Computed values

crystal, space group, system, method, remark, result, experimental value
SnSi3Ge4, No. 115, -, DFT-r2SCAN, -, theoretical smallest direct gap 0.491 eV, -
Al3As2Sb, No. 8, -, DFT-r2SCAN, -, formation energy -0.48 eV per atom, -
In2Zn2CdO6, No. 160, -, DFT-r2SCAN, -, mean electron effective mass 0.16 electron masses, -
Ga3InB4O12, No. 155, -, DFT-PBEsol, -, volume 9.5 Å³ per atom, -
YScInN3, P3m1, "+1.6% biaxial strain in the (10-10) plane, other dimensions held", PBE0, -, theoretical smallest direct gap 3.849 eV, -
GeZr2NbO8, No. 115, -, DFT-PBE, doubtful, density of states within about 0.4 eV of the Fermi level 0.217 states/eV per atom, -
Cr3MnSi4, R3, +1.6% biaxial strain in the (0001) plane, DFT (LDA), -, "density of states within about 0.2 eV of the Fermi level 1.099 states/eV per atom; spin polarisation near the Fermi level 5.23 %; largest spin moment on one atom 0.374 μB; energy relative to the unstrained cell 7.434 meV/atom; mean in-plane stress, positive in tension 6.731 GPa", -
bismuth(III) selenide, No. 62, external pressure of 6 GPa, PBE+D3, -, theoretical band gap 0.68 eV, "Bi2Se3 (tetradymite, R-3m) at ambient pressure: band gap = 0.27 eV (298 K)"
CrHf2N3, No. 164, -, PBE+rVV10L, -, density of states within about 0.2 eV of the Fermi level 0.321 states/eV per atom; spin polarisation near the Fermi level -10.92 %; largest spin moment on one atom 2.013 μB, -
lithium iridate, No. 12, +3% strain applied along the [001] axis, DFT-r2SCAN, -, largest spin moment on one atom 0.585 μB, "Li2IrO3 (Fddd): ordered moment = 0.47 μB (for Ir, for a moment that rotates on an ellipse, at 5.6 K, by neutron diffraction, on a powder)"
villiaumite (sodium fluoride), -, +2% strain applied along the [110] axis, DFT-PBE, -, density 2.667 g/cm³; mean distance to the nearest neighbour 2.339 Å; shortest distance from Na to its first shell of neighbours 2.339 Å; longest distance from Na to its first shell of neighbours 2.364 Å; mean transverse strain -0.482 %, "unstrained NaF (Fm-3m): density = 2.805 g/cm³ (single crystal, 298 K)"
ZrMoS4, P-6m2, -, PW91, doubtful, density of states within about 0.2 eV of the Fermi level 0.165 states/eV per atom, -
Ga3In3N4As2, No. 8, under biaxial strain of +2% in the (001) plane, DFT-PBEsol, -, "density of states within about 0.4 eV of the Fermi level 0.082 states/eV per atom; mean in-plane stress, positive in tension 2.541 GPa", -
Sc7YN8, No. 65, -, DFT-PBE, doubtful: it includes the strain energy of another functional's geometry, formation energy -2.13 eV per atom, -
PtCoHfSi2, No. 119, -, DFT-PBE, -, density of states at the Fermi level 0.537 states/eV per atom, -
PdPtCo2O4, P2/m, +0.75% biaxial strain in the (010) plane, PET-MAD-S 1.6 (machine-learned potential), -, volume 10.3 Å³ per atom, -
LiKH2O2, No. 115, -, MACE-MPA-0 (machine-learned potential), doubtful: it relaxed to a cell whose proportions differ from the given one's by over 8%, volume 13.8 Å³ per atom, -
W2Re2SSe7, Pm, +2.4% uniaxial strain along [100], r2SCAN+D3(BJ), -, "density of states within about 0.4 eV of the Fermi level 0.363 states/eV per atom; energy relative to the unstrained cell 4.713 meV/atom; uniaxial stress, positive in tension 3.218 GPa", -
Ge2SiN4, No. 122, under biaxial strain of -0.75% in the (100) plane, DFT-r2SCAN, -, "energy relative to the unstrained cell 1.201 meV/atom; mean in-plane stress, positive in tension -2.268 GPa", -
monoclinic ZrO2, P21/c, +1.6% biaxial strain in the (010) plane, GLLB-SC, doubtful, mean electron effective mass 2.82 electron masses, -
Pb3ZrSn2O9, P4mm, -, rev-vdW-DF2, -, mean electron effective mass 0.36 electron masses, -
Cu4Ru, No. 166, same cell size and shape as NiCu4, DFT-PBEsol, -, density of states within about 0.2 eV of the Fermi level 0.629 states/eV per atom, -
HfTaC2, No. 187, -, DFT-PBE, -, density of states within about 0.2 eV of the Fermi level 0.286 states/eV per atom; mean Fermi velocity 6.078 10⁵ m/s, -
Al4PAs2Sb, P3m1, -, DFT-r2SCAN, -, lowest optical phonon at the zone centre (negative if imaginary) 50.99 cm⁻¹, -